Simulation summary

WS2 [P63/mmc]
functional: GFN1-xTB (tight binding)
atomic volume: 17 Å³ per atom
experimental value: volume 17.68 Å³/atom (diffraction)

SnZnN2 [P-6m2]
functional: PBE+D3(BJ)
atomic volume: 15 Å³ per atom